Formula & Space group & Method & Quasiparticle band gap from QSGW including vertex corrections [eV] & E$_g$^dir (QSGW + vertex) [eV] & experiment \\
\hline
zircon-type O$_4$VY & - & QSGW with the vertex & 5.65 & 5.65 & band gap 3.8 eV (zircon, single crystal, optical absorption and reflectance), band gap 3.5 eV (host of activated phosphor) \\
tetragonal Ba$_2$O$_3$ & P4/nmm, no. 129 & QSGW with the vertex & 4.74 & 5.04 & - \\